Computed values

When SbAsP6 in R3 is calculated with r2SCAN+D4 (remark: doubtful), the static dielectric constant ε$_{0}$ is 18.7.
We ran r²SCAN on Sr$_{4}$As$_{2}$BrI in R$\bar{3}$m, no. 166 and found that its static dielectric constant ε$_{0}$ is 11.2.
When AgInSe2O8 in C2/m is calculated with GGA-PBEsol (remark: doubtful), the static dielectric constant ε$_{0}$ is 9.4.
We ran GGA-PBEsol on CdInGaSiO6 in R3 and found that its static dielectric constant ε$_{0}$ is 14.0.
When BiYNa$_{2}$O$_{4}$ in P2/m, no. 10 is calculated with r2SCAN+D3(BJ), the static dielectric constant ε$_{0}$ is 62.7.
We ran r²SCAN on InAl3P3As in Pmm2 and found that its static dielectric constant ε$_{0}$ is 10.4.
When ScInN2 in C2/m is calculated with GGA-PBEsol, the static dielectric constant ε$_{0}$ is 46.5.
When Rb2CaMgF6 in Fm-3m is calculated with r2SCAN+D3(BJ), the static dielectric constant ε$_{0}$ is 6.8.
We ran GGA-PBEsol on Lu$_{2}$Si$_{2}$O$_{7}$ (lutetium disilicate) in C2/m, no. 12 (-3% biaxial strain in the (100) plane) and found that its static dielectric constant ε$_{0}$ is 9.1.
When monoclinic zirconium(IV) molybdate in C2/c, no. 15 (-2.25% uniaxial strain along [001]) is calculated with r²SCAN, the static dielectric constant ε$_{0}$ is 13.0.
When Zn$_{2}$NaKP$_{2}$ in P4mm, no. 99 is calculated with r2SCAN+D3(BJ) (remark: doubtful), the static dielectric constant ε$_{0}$ is 14.5.
We ran r²SCAN on TiAg$_{4}$Te$_{4}$ in I$\bar{4}$2m, no. 121 and found that its static dielectric constant ε$_{0}$ is 10.7.
We ran GGA-PBEsol on In$_{2}$C$_{3}$N$_{6}$ in C2/m, no. 12 and found that its static dielectric constant ε$_{0}$ is 26.9.
We ran GGA-PBEsol on InBiS$_{3}$ in P2$_{1}$/m, no. 11 (-0.8% biaxial strain in the (010) plane) and found that its static dielectric constant ε$_{0}$ is 32.5.
We ran GGA-PBEsol on Cu2CdHfSe2Te2 in Fmm2 (+1% biaxial strain in the (001) plane) (remark: doubtful) and found that its static dielectric constant ε$_{0}$ is 13.8.
When HgLiRbTe$_{2}$ in I$\bar{4}$m2, no. 119 is calculated with GGA-PBEsol (remark: doubtful), the static dielectric constant ε$_{0}$ is 15.4.
We ran GGA-PBEsol on B4AsP3 in Cm and found that its static dielectric constant ε$_{0}$ is 9.6.
When ZnS (F-43m) is measured, the static permittivity is 8.9 (300 K, oscillator fit to infrared reflectivity). When 9R-zinc monosulfide in R3m, no. 160 is calculated with r²SCAN, the static dielectric constant ε$_{0}$ is 8.4.
We ran r²SCAN on KP$_{3}$ in I4/mcm, no. 140 (on the lattice of RbP3) and found that its static dielectric constant ε$_{0}$ is 9.5.
When ZrTi2O6 in Cm (at 5 GPa) is calculated with r²SCAN, the static dielectric constant ε$_{0}$ is 31.3.
We ran r²SCAN on Ga$_{3}$AlMg$_{4}$As$_{4}$O$_{4}$ in P1, no. 1 and found that its static dielectric constant ε$_{0}$ is 11.9.
When Na2LiSb in F-43m is calculated with GGA-PBEsol (remark: doubtful), the static dielectric constant ε$_{0}$ is 19.4.
When Ag$_{2}$Ba$_{2}$O$_{3}$ in C2/m, no. 12 is calculated with r²SCAN, the static dielectric constant ε$_{0}$ is 10.0.
We ran GGA-PBEsol on ZrBi$_{2}$BaO$_{6}$ in R$\bar{3}$, no. 148 (at 4.5 GPa) and found that its static dielectric constant ε$_{0}$ is 47.9.